| compound | symmetry | measured | theory | volume [Å³ per atom] |
|---|---|---|---|---|
| ε-Cu3Sn | Cmcm | volume 14.29 Å³/atom (293 K, diffraction) | PET-OMATPES (a learned potential that was trained on r²SCAN), at its own relaxed structure and not DFT's | 14.0 |
| TlSe-type thallium indium ditelluride | - | volume 32.28 Å³/atom (diffraction) | SCAN | 33.5 |
| CrB-type PrNi | - | volume 22.06 Å³/atom (diffraction) | PBEsol | 21.3 |
| wurtzite magnesium telluride | - | volume 33.00 Å³/atom (diffraction) | PET-OMATPES (a learned potential that was trained on r²SCAN), at its own relaxed structure and not DFT's | 33.8 |